DFT results

| Formula | Space group | Case | Method | Result | experiment |
|---|---|---|---|---|---|
| In7AlAs8 | Pmm2 | +4.5% biaxial strain in the (001) plane | DFT (PBEsol) | volume 28.5 Å³/atom | - |
| AuInS₂ | P3m1, #156 | - | hybrid DFT (HSE06) | calculated band gap 0.00 eV | - |
| NiAs-type ScTe | - | - | DFT (PBE) | volume 25.7 Å³/atom | - |
| ordered W₀.₅Mo₀.₅As₀.₅P₀.₅ | Pmm2, #25 | +4.5% axial strain in the [010] direction | DFT (PBE) | volume 15.6 Å³/atom | - |
| CrSSe | P3m1, #156 | -4.5% biaxial strain parallel to (0001) | rev-vdW-DF2 | lattice constant a 3.229 Å; lattice constant c 5.872 Å; density 5.104 g/cm³; mean distance to the nearest neighbour 2.352 Å; shortest distance from Se to its first shell of neighbours 2.486 Å; longest distance from Se to its first shell of neighbours 2.486 Å | - |
| NiCu | Pmmn, #59 | - | DFT (PBEsol) | density of states within about 0.2 eV of the Fermi level 0.974 states/eV per atom; mean Fermi velocity 2.312 10⁵ m/s; spin polarisation near the Fermi level -46.71 %; largest spin moment on one atom 0.314 μB | - |
| orthorhombic GeS | Pnma, #62 | +2% biaxial strain parallel to (100) | rev-vdW-DF2 | hole mass (harmonic mean over directions) 0.519 m_e; energy relative to the unstrained cell 4.690 meV/atom; mean in-plane stress, positive in tension 1.808 GPa | unstrained GeS (orthorhombic layered, Pnma): hole mass 2.44 m_e (along c, 77 K, ARPES) |
| beta-GaSe | - | - | HSE06@PBE | calculated band gap 1.55 eV | band gap 2.0 eV |